r2SCAN+rVV10 gives the (331) facet of MgCu4Sn-type LaMgNi₄ (without spin polarization) a surface energy of 1.74 J/m2. r2SCAN+U gives monoclinic V₂O₃ a formation energy of -2.52 eV/atom. Experiment gives V2O3 (corundum, R-3c) a formation enthalpy of -1218.8 kJ/mol, or -2.5264 eV/atom (298.15 K, combustion calorimetry). r2SCAN+D4 predicts that the (100) surface of C2ONSF (Pca21) has a surface energy of 0.10 J/m2. r2SCAN+rVV10 gives monoclinic BiAlS₃ (#11) a density of 4.38 g/cm³, an energy above competing phases of 67 meV/atom and a cohesive energy of 3.88 eV/atom. r²SCAN predicts that NaUO3 (Pnma) has a calculated band gap of 1.62 eV. HSE06 predicts that kyanite (Al2SiO5) (P-1) has a calculated least direct gap of 7.82 eV. Experiment gives Al2SiO5 (P-1) a band gap of 9.4 eV (kyanite, 300 K, normal-incidence specular reflectance). HSE06 predicts that rhombohedral Al₂CS (#166) has a calculated least direct gap of 3.97 eV. the RPA on a second structure type (on r2SCAN's orbitals) predicts that cubic LaRhTe (#216) has a relative energy of the ZrBeSi-type form by the RPA of -6 meV per atom. HSE06 predicts that orthorhombic VWO₄ (#60) has a calculated least direct gap of 1.34 eV, a density of 7.75 g/cm³ and an energy above competing phases of 86 meV/atom. HSE06 predicts that cubic Zn₄Se₃S (#215) has a formation energy of -0.89 eV/atom. r²SCAN gives hexagonal NpPuB₄ (#191) a calculated band gap of 0.00 eV. r2SCAN+rVV10 gives triclinic Ag₂HgGeSe₃S (#1) a formation energy of -0.25 eV/atom. r²SCAN gives orthorhombic Te₂SeO₇ (#31) a net magnetic moment of 0.00 μB/atom. r²SCAN gives MgNi2-type ZrFe₂ a shear modulus of 82 GPa and a Young's modulus of 204 GPa. When ZrFe2 (C15 Laves, Fd-3m) is measured, the shear modulus is 75.6 GPa (polycrystal, corrected for porosity, ultrasonic pulse-echo). When ZrFe2 (Fd-3m) is measured, the Young's modulus is 186 GPa (polycrystal, sound velocities). r²SCAN predicts that rhombohedral NaBiTi₂O₆ (#146) has a volume of 11.8 Å³/atom. HSE06 predicts that trigonal MnSb₂O₆ (#162) has a calculated band gap of 3.17 eV. In the lab, MnSb2O6 (P321) shows a band gap of 1.78 eV (nanostructure, photoacoustic spectroscopy). r²SCAN predicts that hexagonal Hf₅AgSb₃ (#193) (without spin polarization) has a formation energy of -0.48 eV/atom. r²SCAN predicts that orthorhombic MgPt₃O₆ (#65) has a density of 10.46 g/cm³, an energy above competing phases of -42 meV/atom and a cohesive energy of 4.71 eV/atom. HSE06 gives ilmenite-type LiAsO₃ a calculated band gap of 5.91 eV. r²SCAN gives CuAu-type NaBi a net magnetic moment of 0.00 μB/atom. HSE06 gives tetragonal Ba₄OF₆ (#137) a calculated least direct gap of 5.03 eV. r²SCAN predicts that the (111̄) facet of monoclinic K₂AgF₄ has a surface energy of 0.27 J/m2. r²SCAN predicts that orthorhombic CrIrO₄ (#65) has a shear modulus of 114.6 GPa and a Young's modulus of 299 GPa. HSE06 gives orthorhombic PrVO₃ (#62) (remark: 4f levels left out) a calculated least direct gap of 2.78 eV. r²SCAN gives cubic PoO₂ (#225) a volume of 13.5 Å³/atom. In the lab, it shows a volume of 14.93 Å³/atom (diffraction). diffusion Monte Carlo on cohesion (with LDA's fixed nodes, against r2SCAN) predicts that orthorhombic Sr₂BeO₃ (#64) has a correction by diffusion Monte Carlo to the cohesive energy of -0.13 eV per atom. r²SCAN gives rhombohedral CaC₂O₂N₂ (#161) a calculated band gap of 4.31 eV. HSE06 gives tetragonal BaSr₄Ti₅O₁₅ (#123) a calculated band gap of 3.29 eV. In the lab, Ba0.2Sr0.8TiO3 (alloy, Pm-3m) shows a smallest direct gap of 3.63 eV (film, optical transmission). r²SCAN predicts that C15 LaRu₂ (#227) has a formation energy of -0.10 eV/atom. r²SCAN predicts that the (100) facet of tetragonal MnRh₄Sn₆ (#121) has a surface energy of 1.09 J/m2. r2SCAN+rVV10 gives Ca2GaSbS5 (Pnma) a formation energy of -1.33 eV/atom. PBEsol gives tetragonal Ti₅SnSb₂ (#140) (temperature: 300) (remark: without scattering by electrons; metallic, and in good metals electrons carry most of the heat; the lattice part leaves out scattering by electrons, so may be too high) a lattice thermal conductivity in its best direction at 300 K by the Boltzmann equation in PBEsol of 3.51 W/(m K), a mean lattice thermal conductivity with one isotope of each element at 300 K by the Boltzmann equation in PBEsol of 3.45 W/(m K), a lattice thermal conductivity along a at 300 K by the Boltzmann equation in PBEsol of 3.51 W/(m K), a lattice thermal conductivity along b at 300 K by the Boltzmann equation in PBEsol of 3.51 W/(m K) and a lattice thermal conductivity along c at 300 K by the Boltzmann equation in PBEsol of 3.16 W/(m K).